DFT results

| Formula | Space group | System | Functional | Result | expt. |
|---|---|---|---|---|---|
| GdPtSn3 | Pm-3m | - | PBE+U | lattice parameter a 7.108 Å | - |
| aluminum oxide (Al2O3) | R-3, No. 148 | - | GGA-PBE | lattice parameter a 4.850 Å; c lattice constant 13.56 Å; crystallographic density D_x 3.677 g/cm³; average nearest-neighbor distance 1.865 Å; shortest O nearest-neighbour distance 1.847 Å; longest O–neighbour distance in the first coordination sphere 2.025 Å | Al2O3 (phase not stated): density 4 g/cm³ (fiber) |
| PbTeO3 | P21/m, No. 11 | - | r²SCAN | lattice parameter a 4.400 Å; unit-cell edge length b 5.650 Å; c lattice constant 7.133 Å; crystallographic density D_x 7.191 g/cm³; average nearest-neighbor distance 2.001 Å; lattice angle β of the conventional cell 94.53 deg | PbTeO3 (cubic): density 7.51 g/cm³ (X-ray density) |
| W4SeTe7 | Pm | -3% biaxial strain in the (001) plane | PBE+D3(BJ) | lattice parameter a 6.012 Å; unit-cell edge length b 3.357 Å; c lattice constant 14.00 Å; crystallographic density D_x 10.04 g/cm³; average nearest-neighbor distance 2.702 Å; shortest Se nearest-neighbour distance 2.613 Å | - |
| rubidium tin oxide (Rb2SnO2) | P212121, No. 19 | -1% equibiaxial strain in (001) | GGA-PBE | lattice parameter a 5.837 Å; unit-cell edge length b 7.571 Å; c lattice constant 11.51 Å; crystallographic density D_x 4.199 g/cm³; average nearest-neighbor distance 2.375 Å; shortest Sn nearest-neighbour distance 2.028 Å | Rb2SnO2 (P212121): a = 5.761, b = 7.493, c = 11.167 Å (diffraction, on the paper's own axes) |
| rutile SnO2 | P42/mnm, No. 136 | +1.5% equibiaxial strain in (110) | r²SCAN | lattice parameter a 4.789 Å; c lattice constant 3.256 Å; crystallographic density D_x 6.705 g/cm³; average nearest-neighbor distance 2.074 Å; shortest Sn nearest-neighbour distance 2.057 Å; longest Sn–neighbour distance in the first coordination sphere 2.099 Å | unstrained SnO2 (P42/mnm): a = 4.74, c = 3.187 Å (powder, room-temperature XRD); unstrained SnO2 (tetragonal, P42/mnm): density 7 g/cm³ |
| Ag2FeC2O6 | R-3, No. 148 | - | PBE+U | lattice parameter a 5.088 Å; c lattice constant 17.42 Å | - |
| zirconium tin telluride (ZrSnTe4) | P3m1, No. 156 | -1.6% equibiaxial strain in (0001) | PBE+D3(BJ) | lattice parameter a 3.939 Å; c lattice constant 13.27 Å; crystallographic density D_x 6.708 g/cm³; average nearest-neighbor distance 2.911 Å; shortest Te nearest-neighbour distance 2.896 Å; longest Te–neighbour distance in the first coordination sphere 2.931 Å | - |
| Ga3AlP2As2 | Pm | +1.6% biaxial strain in the (001) plane | GGA-PBE | lattice parameter a 5.703 Å; unit-cell edge length b 4.040 Å; c lattice constant 7.900 Å; crystallographic density D_x 4.087 g/cm³; average nearest-neighbor distance 2.418 Å; shortest P nearest-neighbour distance 2.389 Å | - |
| W2Mo2Se3Te5 | P3m1, No. 156 | - | rev-vdW-DF2 | lattice parameter a 3.444 Å; c lattice constant 27.42 Å; crystallographic density D_x 8.455 g/cm³; average nearest-neighbor distance 2.658 Å; shortest Mo nearest-neighbour distance 2.562 Å; longest Mo–neighbour distance in the first coordination sphere 2.725 Å | - |
| scandium indium nitride (Sc6InN7) | Immm, No. 71 | - | GGA-PBE | lattice parameter a 3.220 Å; unit-cell edge length b 4.547 Å; c lattice constant 22.48 Å; crystallographic density D_x 4.870 g/cm³; average nearest-neighbor distance 2.247 Å; shortest In nearest-neighbour distance 2.273 Å | - |
| cadmium zinc oxide (CdZn2O3) | Imm2, No. 44 | -1.5% equibiaxial strain in (001) | GGA-PBEsol | lattice parameter a 3.252 Å; unit-cell edge length b 9.864 Å; c lattice constant 4.841 Å; crystallographic density D_x 6.228 g/cm³; average nearest-neighbor distance 1.996 Å; shortest Zn nearest-neighbour distance 1.953 Å | - |
| HfTaNb2Si4 | Pmmm | - | GGA-PBE | lattice parameter a 3.622 Å; unit-cell edge length b 4.717 Å; c lattice constant 7.614 Å; crystallographic density D_x 8.393 g/cm³; average nearest-neighbor distance 2.618 Å; shortest Si nearest-neighbour distance 2.599 Å | - |
| SiO2 | Ima2, No. 46 | -1% [100] uniaxial strain | GGA-PBEsol | lattice parameter a 9.764 Å; unit-cell edge length b 8.684 Å; c lattice constant 5.156 Å; crystallographic density D_x 1.826 g/cm³; average nearest-neighbor distance 1.615 Å; shortest O nearest-neighbour distance 1.609 Å | unstrained SiO2 (amorphous, fused quartz fiber): density 2.2 g/cm³ |
| G-phase Ti6Co16Si7 | - | - | GGA-PBE | lattice parameter a 11.10 Å | a = 11.201 Å (Mg6Cu16Si7 type) |
| Si6C5Ge | R3, No. 146 | - | GGA-PBEsol | lattice parameter a 5.573 Å; c lattice constant 15.89 Å; crystallographic density D_x 3.512 g/cm³; average nearest-neighbor distance 1.941 Å | - |
| cobalt magnesium germanide (Co4MgGe) | P-6m2, No. 187 | 10 GPa | GGA-PBE | lattice parameter a 4.055 Å; c lattice constant 4.814 Å; crystallographic density D_x 8.058 g/cm³; average nearest-neighbor distance 2.357 Å; shortest Ge nearest-neighbour distance 2.341 Å; longest Ge–neighbour distance in the first coordination sphere 2.628 Å | - |
| chromium niobium carbide (Cr3Nb3C4) | P-3m1, No. 164 | 5 GPa | GGA-PBEsol | lattice parameter a 3.014 Å; c lattice constant 14.04 Å; crystallographic density D_x 7.257 g/cm³; average nearest-neighbor distance 2.048 Å; mean distance between the Cr site and its first-shell neighbors 2.009 Å | - |
| lutetium gallium yttrium nitride (LuGaYN3) | Imm2, No. 44 | - | GGA-PBE | lattice parameter a 3.297 Å; unit-cell edge length b 4.791 Å; c lattice constant 9.756 Å; crystallographic density D_x 8.095 g/cm³; average nearest-neighbor distance 2.268 Å; shortest Y nearest-neighbour distance 2.324 Å | - |
| PbO | - | sheet | r²SCAN | lattice parameter a 4.722 Å; unit-cell edge length b 5.655 Å; average nearest-neighbor distance 2.223 Å; vertical distance between the top and bottom atoms 2.717 Å; shortest Pb nearest-neighbour distance 2.223 Å; longest Pb–neighbour distance in the first coordination sphere 2.473 Å | - |
| indium gallium aluminum arsenide (InGaAl5As7) | Cm, No. 8 | +2% [010] uniaxial strain | GGA-PBE | lattice parameter a 17.70 Å; unit-cell edge length b 4.181 Å; c lattice constant 10.01 Å; crystallographic density D_x 4.072 g/cm³; average nearest-neighbor distance 2.494 Å; shortest Al nearest-neighbour distance 2.468 Å | - |
| SnGeO4 | Pmn21, No. 31 | -2% [100] uniaxial strain | GGA-PBEsol | lattice parameter a 3.004 Å; unit-cell edge length b 9.299 Å; c lattice constant 4.609 Å; crystallographic density D_x 6.587 g/cm³; average nearest-neighbor distance 1.942 Å; shortest Sn nearest-neighbour distance 2.017 Å | - |
| HfZrC2 | R-3m | - | GGA-PBE | lattice parameter a 3.309 Å; c lattice constant 16.20 Å; crystallographic density D_x 9.525 g/cm³; average nearest-neighbor distance 2.334 Å; shortest C nearest-neighbour distance 2.328 Å; longest C–neighbour distance in the first coordination sphere 2.351 Å | - |
| scandium copper indium oxide (ScCu3In2O6) | C2/m, No. 12 | - | GGA-PBEsol | lattice parameter a 5.684 Å; unit-cell edge length b 9.848 Å; c lattice constant 6.039 Å; crystallographic density D_x 5.806 g/cm³; average nearest-neighbor distance 1.907 Å; lattice angle β of the conventional cell 108.2 deg | - |
| T′-Pr2CuO4 | I4/mmm, No. 139 | - | GGA-PBE | lattice parameter a 3.970 Å; c lattice constant 11.92 Å; crystallographic density D_x 7.234 g/cm³; average nearest-neighbor distance 2.189 Å; shortest Cu nearest-neighbour distance 1.985 Å; longest Cu–neighbour distance in the first coordination sphere 1.985 Å | a = 3.96, c = 12.236 Å (298 K, X-ray powder diffraction) |
| lanthanum tantalum telluride (LaTaTe) | P4/nmm, No. 129 | 4 GPa | GGA-PBE | lattice parameter a 3.963 Å; c lattice constant 10.56 Å; crystallographic density D_x 8.964 g/cm³; average nearest-neighbor distance 3.019 Å; shortest La nearest-neighbour distance 3.128 Å; longest La–neighbour distance in the first coordination sphere 3.963 Å | - |
| Ti-Ta-W-Co compound TiTaW2Co12 | Amm2, No. 38 | -1.5% equibiaxial strain in (001) | GGA-PBEsol | lattice parameter a 4.948 Å; unit-cell edge length b 6.994 Å; c lattice constant 10.14 Å; crystallographic density D_x 12.33 g/cm³; average nearest-neighbor distance 2.465 Å; shortest Ti nearest-neighbour distance 2.472 Å | - |
| Mn3Sn | P63/mmc | no spin | GGA-PBE | lattice parameter a 5.467 Å; c lattice constant 4.153 Å; crystallographic density D_x 8.761 g/cm³; average nearest-neighbor distance 2.483 Å | Mn3Sn (Ni3Sn (D0_19) type, P63/mmc): a = 5.674, c = 4.537 Å (Sn-saturated at 475-635 C, X-ray diffraction) |
| B82 Ni2In | - | 8 GPa | r²SCAN | lattice parameter a 4.208 Å; c lattice constant 5.100 Å; crystallographic density D_x 9.862 g/cm³; average nearest-neighbor distance 2.470 Å; shortest Ni nearest-neighbour distance 2.429 Å; longest Ni–neighbour distance in the first coordination sphere 2.744 Å | Ni2In (B82, P63/mmc) at ambient pressure: a = 4.18, c = 5.13 Å |
| calcium nickel oxide (CaNi2O4) | I41/a, No. 88 | +1.2% equibiaxial strain in (001) | GGA-PBEsol | lattice parameter a 5.675 Å; c lattice constant 9.391 Å; crystallographic density D_x 4.863 g/cm³; average nearest-neighbor distance 1.897 Å; shortest Ca nearest-neighbour distance 2.437 Å; longest Ca–neighbour distance in the first coordination sphere 2.437 Å | - |
| scandium gallium aluminum oxide (Sc2GaAlO6) | Cm, No. 8 | - | r²SCAN | lattice parameter a 11.80 Å; unit-cell edge length b 3.055 Å; c lattice constant 6.359 Å; crystallographic density D_x 4.279 g/cm³; average nearest-neighbor distance 1.920 Å; lattice angle β of the conventional cell 106.9 deg | - |
| cadmium ruthenium phosphide (CdRuP2) | R3m, No. 160 | - | r²SCAN | lattice parameter a 3.826 Å; c lattice constant 19.65 Å; crystallographic density D_x 5.508 g/cm³; average nearest-neighbor distance 2.309 Å | - |